hybrid DFT (HSE06) run on SnO2 (Pnma), (001) surface, 11.3 Å film finished: calculated minimum direct band gap = 3.302 eV; vs lab value: bulk SnO2 (P42/mnm): band gap 3.6 eV (0 K)
DFT (PBEsol) run on Mg2GdNi9 (R-3m), neutral V_Mg, 36-atom cell finished: average DOS within approximately ±0.4 eV of the Fermi level = 1.154 states/eV per atom, spin polarization near E_F = 14.85 %, total magnetic moment per cell = 16.57 Bohr magnetons, largest atomic spin magnetic moment = 6.966 Bohr magnetons
hybrid DFT (HSE06) run on (010)-oriented MnPt6Zn5 surface (Cmmm), 6.0 Å film (remark: not the ground state) finished: calculated bandgap = 0.00 eV
PBEsol+SOC run on L10 FePt finished: average DOS within approximately ±0.4 eV of the Fermi level = 0.833 states/eV per atom, largest atomic spin magnetic moment = 2.917 Bohr magnetons, maximum absolute local orbital moment = 0.065 Bohr magnetons; vs lab value: ordered moment 2.8 μB (for Fe, by neutron diffraction, on a bulk sample)
DFT-LDA run on Mg14GaSn (P-6m2), neutral Mg interstitial, 32-atom cell finished: average DOS within approximately ±0.4 eV of the Fermi level = 0.359 states/eV per atom
TM run on V9Mo (C2/m) finished: calculated bandgap = 0.00 eV
MACE-MPA-0 (machine-learned potential) run on rock salt SrS, neutral Sr_i, 32-atom cell, S-rich finished: formation enthalpy = 8.12 eV
DFT (r2SCAN) run on Pd3AgCu4In4 (P3m1) finished: calculated bandgap = 0.00 eV
hybrid DFT (HSE06) run on Ni9Si2Sb (P4/mmm), neutral Sb_Si, 48-atom cell (remark: doubtful: the average over energy may be far from the value at the Fermi level itself, and can even change the other way) finished: average DOS within approximately ±0.4 eV of the Fermi level = 0.323 states/eV per atom
hybrid DFT (HSE06) run on Sr2MnO3F (P4/nmm), K_Sr (next to 5 F and 4 O), 12.5% K (remark: not the ground state) finished: average DOS within approximately ±0.4 eV of the Fermi level = 0.035 states/eV per atom, spin polarization near E_F = 100 %, total magnetic moment per cell = 15 Bohr magnetons, largest atomic spin magnetic moment = 3.487 Bohr magnetons
hybrid DFT (HSE06) run on Cs2PdTe2 (Immm), (100) surface, 8.1 Å film finished: calculated minimum direct band gap = 0.952 eV
SOGGA run on Rb4AlIn2GaAs4O2 (P1) (remark: doubtful: it includes the strain energy of another functional's geometry) finished: formation enthalpy = -0.81 eV/atom
hybrid DFT (HSE06) run on Ba2MgAl2As4 (P-1) finished: calculated largest energy gap near the Fermi level = 0.886 eV, calculated energy separation between the highest filled and lowest empty states = 0.886 eV
PBEsol+D3 run on Zn3N2 (Ia-3), Al_Zn, 1 in 24 (remark: doubtful: it includes the strain energy of another functional's geometry) finished: ΔE_sub = -1.72 eV
BEEF-vdW run on (110)-oriented Nb5In surface (P4/mmm), 9.6 Å film finished: average DOS within approximately ±0.2 eV of the Fermi level = 1.166 states/eV per atom
TM run on BaPd2Ag4 (I4/mmm) finished: average DOS within approximately ±0.4 eV of the Fermi level = 0.353 states/eV per atom